Calculated properties

With HSE06, we obtain for GdVO4 (space group I41/amd) (-1.5% biaxial strain in the (100) plane) a maximum site-projected spin moment of 6.842 μB.

Calculations on Ni3Rh2 (space group Immm, no. 71) (-0.75% equibiaxial strain in (001)) with PBEsol (remark: doubtful) yield a maximum site-projected spin moment of 0.272 μB.

Calculations on CrSnInF6 (space group P3, no. 143) with HSE06 yield a maximum site-projected spin moment of 2.595 μB.

With HSE06, we obtain for NpBr3 (space group P63/m) (+2.4% biaxial strain in the (0001) plane) a maximum site-projected spin moment of 3.835 μB, a strain energy of 2.902 meV per atom and an average in-plane stress (tensile positive) of 0.583 GPa.

Calculations on MnHgSSe (space group Cm, no. 8) with r2SCAN yield a maximum site-projected spin moment of 4.433 μB.

Calculations on RbKNaCuF6 (space group F-43m) with HSEsol yield a maximum site-projected spin moment of 1.207 μB.

Calculations on Al5Fe (space group P-62m, no. 189) with HSEsol yield a maximum site-projected spin moment of 2.448 μB.

With RS-DDH, we obtain for CrCs3O8 (space group I-42m, no. 121) a maximum site-projected spin moment of 1.459 μB.

With B3LYP, we obtain for RhSeSO8 (space group Cm, no. 8) a maximum site-projected spin moment of 0.538 μB.

With optB88-vdW+U, we obtain for Fe3As2O8 (space group P-1, no. 2) (+2% equibiaxial strain in (001)) a maximum site-projected spin moment of 3.748 μB.

With vdW-DF-cx, we obtain for MnLa2CdO6 (space group R-3, no. 148) a maximum site-projected spin moment of 2.593 μB.

With HSE06, we obtain for CuCrO2 (space group P63/mmc) (-0.75% biaxial strain in the (0001) plane) a maximum site-projected spin moment of 2.886 μB. Experiment gives unstrained CuCrO2 (R-3m) an ordered moment of 2.8 μB (single crystal, for Cr, 5 K, neutron diffraction).

With r2SCAN, we obtain for Co4Si (space group I4/m, no. 87) (↑↑ spin arrangement) a maximum site-projected spin moment of 1.536 μB.

With mBJ, we obtain for RuLaBa2O6 (space group R-3, no. 148) (uniaxial strain ε = +3% along [0001]) a maximum site-projected spin moment of 2.117 μB. Measurements on unstrained RuLaBa2O6 (P-1) find an ordered moment of 1.96 μB (powder, for Ru, neutron diffraction).

With HSE06, we obtain for VSnF5 (space group Immm, no. 71) (ferromagnetic (001) sheets with alternating magnetization) a maximum site-projected spin moment of 1.634 μB.

With LDA, we obtain for CoYKCl6 (space group P312, no. 149) a maximum site-projected spin moment of 2.383 μB.